Calculated properties

In experiments on undoped SrTiO3 (Pm-3m), the band gap is 3.2 eV (powder, photoelectrochemical photocurrent spectrum). At the M05-2X level, C substituting for O in cubic SrTiO3 (space group Pm-3m) (1 in 24) shows a computed largest gap near EF of 4.485 eV, a computed electronic gap between occupied and empty levels of 4.485 eV, a net spin magnetisation per cell of 2 μ_B and a largest local spin magnetic moment μ_spin of 0.769 μ_B.